Q: What does r2SCAN+rVV10 give for CuGa2PS2 [I-4m2]?
A: The mean atomic volume is 19.0 Å^3/atom.

Task: estimate the r2SCAN+rVV10 result for ScAg3Sb2 [P4mm].
Answer: mean atomic volume 21.7 Å^3/atom

Task: estimate the r2SCAN+U result for Cu3NiO4 [P-1, triclinic].
Answer: mean atomic volume 10.1 Å^3/atom

Q: What does r2SCAN+rVV10 give for copper(II) sulphide [P-3m1, trigonal]?
A: The mean atomic volume is 17.0 Å^3/atom.
Measurements on CuS (P63/mmc) find a volume of 17.04 Å³/atom (diffraction).